DFT results

TaNbAsBi in Imm2, No. 44 by PET-OMAD-S (machine-learned potential) → lowest optical phonon frequency at Γ (imaginary shown as negative) 96.15 1/cm
HfWO5 in Pmn21, No. 31 by PBE → formation enthalpy -2.7 eV/atom
Ba2LaTi3O8 in P4/mmm by MACE-MPA-0 (machine-learned potential) → G_Hill 74.11 GPa, Hill-averaged Young's modulus 189.0 GPa, C11 267.8 GPa, C12 125.8 GPa, C13 86.65 GPa, C33 172.7 GPa
phosphorus, 2D sheet, -0.8% uniaxial strain along a shortest lattice vector by PET-OMat-S (machine-learned potential) → lowest optical phonon frequency at Γ (imaginary shown as negative) 128.3 1/cm
SnSi2O6 in C222, No. 21 by HSE06@PBE → theoretical electronic band gap 5.3 eV
wurtzite CdSe in P63mc, -0.8% biaxial strain in the (11-20) plane by PBEsol → atomic volume 28 Å3/atom; vs expt.: unstrained CdSe (P63mc): volume = 28.05 Å³/atom (diffraction)
tin monosulfide, 2D sheet by PET-OMAD-S (machine-learned potential) → formation enthalpy -0.4 eV/atom
tetragonal zinc phosphide, +2% biaxial strain in the (001) plane, other dimensions held by rSCAN → theoretical electronic band gap 0.5 eV; vs expt.: unstrained Zn3P2 (P42/nmc): band gap = 1.5 eV
MgZnO2 in I-42d, No. 122, +1% biaxial strain in the (100) plane, other dimensions held by PBEsol → theoretical electronic band gap 1.9 eV; vs expt.: MgZnO2 (alloy, P63mc): band gap = 4.5 eV (film)
SrPbTi2O6 in P4/mmm, No. 123, +2% biaxial strain in the (001) plane by r2SCAN → ε⊥ (normal to the (001) plane) -1.330 %
In5C3N in P63mc by PET-OMat-S (machine-learned potential) → incompressibility 94 GPa
WMoS4 in P-3m1, No. 164, +1.5% biaxial strain in the (0001) plane by LDA → theoretical electronic band gap 0.6 eV; vs expt.: unstrained WMoS4 (alloy, P63/mmc): band gap = 1.4 eV (photoluminescence at ambient conditions)
CoPd2NiGe4 in Pm, No. 6, -1% biaxial strain in the (001) plane by PBEsol → atomic volume 14 Å3/atom
Pb3ZrTi2O9 in Pmm2, -4.5% biaxial strain in the (010) plane, other dimensions held by PBEsol → mean nearest-neighbour distance 2.011 Å, minimum first-shell coordination distance d_min of Zr 1.926 Å, distance from Zr to its farthest first-shell neighbor 2.153 Å
LiMgBi in P4/nmm, No. 129 by PBEsol (remark: without LO-TO splitting) → highest-frequency Γ mode without LO–TO splitting 331 1/cm
ScPb2SbO6 in P4/mmm, No. 123, at 4 GPa by PBE → (V − V0)/V0 -2.636 %
AlB2-type yttrium diboride in P6/mmm, No. 191, +1.5% uniaxial strain along [1-100] by PET-OMAD-S (machine-learned potential) → atomic volume 12 Å3/atom; vs expt.: unstrained YB2 (P6/mmm): volume = 12.12 Å³/atom (diffraction)
titanium orthosilicate in P-3m1, No. 164, at 4 GPa by PBE → directionally averaged hole effective mass (harmonic mean) 1.133 m0
TeSO6 in I4/mmm, at 7.5 GPa by PBE (remark: doubtful) → density of states within about 0.4 eV of the Fermi energy 0.316 states/eV per atom
Ga2AlAs3 in Cm, No. 8, Cm order with 50% unlike pairs by GFN1-xTB (tight binding) → G_Hill 28.05 GPa, Hill-averaged Young's modulus 72.66 GPa
La2YAlO6 in R-3, No. 148 by SevenNet-l3i5 (machine-learned potential) → C44 42.89 GPa, Poisson's ratio (Voigt–Reuss–Hill average) 0.336, longitudinal wave velocity of the polycrystalline aggregate 5.898 km/s, speed of sound (shear waves, polycrystal) 2.934 km/s, θD from elastic constants 413.1 K
ScHfZr3AlN2 in P3m1, No. 156 by PBEsol → lattice constant a 3.226 Å, c-axis length 14.92 Å, theoretical density 6.818 g/cc, mean nearest-neighbour distance 2.453 Å
monoclinic zirconia by PBE → atomic volume 12 Å3/atom; vs expt.: volume = 11.72 Å³/atom (diffraction)
Mo2Te3S, 2D sheet by LDA → lowest optical phonon frequency at Γ (imaginary shown as negative) 89.19 1/cm
Cd3S2Se in Cm, -2.25% biaxial strain in the (100) plane, other dimensions held by PBEsol → theoretical electronic band gap 0.9 eV
SnReS2Se2 in P3m1, No. 156 by PET-OMAD-S (machine-learned potential) (remark: doubtful: it includes the strain energy of another functional's geometry) → formation enthalpy -0.1 eV/atom
SnGeSe4 in P2/m, -3% biaxial strain in the (100) plane by LDA → average in-plane normal stress (+ tensile, − compressive) -3.896 GPa
Si2CGe in Pmn21, No. 31, -0.75% biaxial strain in the (001) plane by PBEsol → density of states within about 0.2 eV of the Fermi energy 0.172 states/eV per atom, energy difference ΔE with respect to the unstrained lattice 1.823 meV/atom, average in-plane normal stress (+ tensile, − compressive) -2.401 GPa
dihafnium nitride in P42/mnm, No. 136 by PBEsol → atomic volume 15 Å3/atom
Si4C3Ge in Pm, No. 6, -1% biaxial strain in the (001) plane by r²SCAN+D3(BJ)-ATM → density of states within about 0.2 eV of the Fermi energy 0.110 states/eV per atom
zinc-blende ZnS in F-43m, -1% biaxial strain in the (001) plane by PBE (remark: without LO-TO splitting) → highest-frequency Γ mode without LO–TO splitting 280 1/cm; vs expt.: unstrained ZnS (F-43m): highest zone-centre phonon = 276.9 cm⁻¹ (inelastic neutron scattering at room temperature)
TaCu in R-3m, No. 166 by EAM (force field) → atomic volume 14 Å3/atom